DFT results

formula & space group & case & functional & remark & result & observed \\
\hline
Ag₂GaBO₄(1 2 1) & I4̄ & - & r²SCAN & - & specific surface energy 0.90 J/m^2 & - \\
CdAlAsSe & R3m & - & AMSET (on r2SCAN's bands) & - & electron mobility in the cell 653.1 cm2/V·s; μp in the cell 79.9 cm2/V·s & - \\
MnGa₂S₄ & I4̄ & - & r2SCAN+DMFT at 600 K & - & proportion of states on the magnetic ions at the poorer edge of the DMFT band gap, defined as 0 if the gap is absent or set by a broad band 22 % & - \\
MnFeB₃ & Cmcm & u: 7.0, double counting: fixed, bands: r2scan, kelvin: 600 & r2SCAN+DMFT at 600 K with U = 7 eV and a fixed double counting, paramagnetic & - & energy gap from paramagnetic DMFT 0.0 eV; max. local √⟨m_z²⟩ (DMFT) 2.246 μB & - \\
NiAs-type BaO & P63/mmc & - & AFQMC on cohesion (with the RPA's size correction) & - & atomisation energy per atom calculated with AFQMC 5.082 eV per atom; fraction of the cohesive energy due to electron correlation 41 % & BaO (Fm-3m): cohesive energy = 983 kJ/mol (298.15 K, enthalpy of atomisation at 298 K) \\
Co₃In₂O₈ & C2/m & - & r²SCAN & - & ρ_calc 6.58 g/cm³; decomposition energy (negative if stable) 7 meV per atom; E_coh 4.68 eV per atom; electronic density of states at the Fermi level N(EF) 0.25 per eV per atom & - \\
Li₂AgF₅(1 0 0) & C2/c & - & r²SCAN & - & specific surface energy 0.26 J/m^2 & - \\
Ca2ZnO3 & Cmc21 & - & r²SCAN & - & cell volume per atom 14.7 Å^3/atom & - \\
perovskite MnVO₃ & Pnma & - & r2SCAN+U & - & maximum magnetic moment on an individual atom 4.14 μB; Js 0.00 T; lowest energy among non-FM spin configurations, referenced to FM -10 meV per magnetic atom & - \\
TmAgS₂ & I4₁md & - & HSE06+D3 & - & cell volume per atom 20.3 Å^3/atom & - \\
Tc3Co & P63/mmc & (30-31) surface & r²SCAN & - & specific surface energy 2.98 J/m^2 & - \\
Ca₂NF & R3̄m & - & r²SCAN & - & K0 75 GPa & - \\
calcite-type InBO₃ & - & - & derived from r2SCAN and from AFQMC on cohesion (with the RPA's size correction) & - & AFQMC cohesive energy density 0.543 eV/Å³ & - \\
NbSi(2 1 1) & Pnma & - & r²SCAN & - & E_vac − EF 4.18 eV & - \\
NaCaBe₂(BO₃)₂F & Cc & - & r²SCAN & - & ρ_calc 2.76 g/cm³; decomposition energy (negative if stable) 13 meV per atom; E_coh 6.10 eV per atom & - \\
Na₂NiSn₃O₈ & R3m & - & HSE06 & - & calculated minimum direct band gap 3.65 eV; ρ_calc 4.98 g/cm³; decomposition energy (negative if stable) 40 meV per atom & - \\
Sr₂Ca₂P₂O & I4/mmm & - & r²SCAN & - & shear modulus 46 GPa; Young's modulus E 110 GPa & - \\
Ca₂Mg(CO₃)₃ & P31c & - & derived from diffusion Monte Carlo on cohesion (with LDA's fixed nodes) and from the RPA on formation and cohesion (on r2SCAN's orbitals) & - & cohesive-energy deficit in the random-phase approximation (RPA) 0.31 eV per atom & - \\
CaBi₂O₄ & C2/m & - & r2SCAN+rVV10 & - & K0 56 GPa & - \\
Hf₇N₈ & P1̄ & - & r²SCAN & - & magnetic moment per atom 0.00 μB per atom & - \\
ScMnSi₂ & Pbam & - & r²SCAN & - & formation enthalpy -0.59 eV per atom & - \\
elpasolite K₂NaYF₆ & - & - & r²SCAN & - & ρ_calc 3.04 g/cm³; decomposition energy (negative if stable) 50 meV per atom; E_coh 4.77 eV per atom & - \\
PrAsTe & Pnma & - & HSE06 & - & ρ_calc 6.89 g/cm³; decomposition energy (negative if stable) -63 meV per atom & - \\
RhB & P6̄m2 & - & r²SCAN & - & cell volume per atom 10.4 Å^3/atom & - \\
rhombohedral YOF & R3̄m & - & G0W0 from r2SCAN & - & G0W0-corrected r2SCAN minimum direct band gap 7.62 eV; smallest vertical gap minus band gap by single-shot GW on r2SCAN orbitals 0.00 eV & band gap = 7.2 eV (powder) \\
MnCo₄Pb₆(1 1 1̄) & Cm & - & r²SCAN & - & specific surface energy 0.36 J/m^2 & - \\
perovskite SrVO₃ & - & - & r2SCAN+U & - & formation enthalpy -2.94 eV per atom & - \\
Fe₄Pt & R3̄m & - & r²SCAN & - & K0 189 GPa & - \\
LaMnSi & P4/nmm & - & r²SCAN & - & shear modulus 41 GPa; Young's modulus E 100 GPa & - \\
ThRu₂B₂ & Fddd & - & r²SCAN & - & magnetic moment per atom 0.00 μB per atom & - \\
YSc2O4 & Cmcm & (023) surface & r²SCAN & - & specific surface energy 1.26 J/m^2 & - \\
KLiBeH₄ & P6₃ & - & the RPA on a reaction (on r2SCAN's orbitals, with some energies from r2SCAN) & from its rivals & RPA H₂ removal energy averaged over the entire H₂ content 1.35 eV per molecule & - \\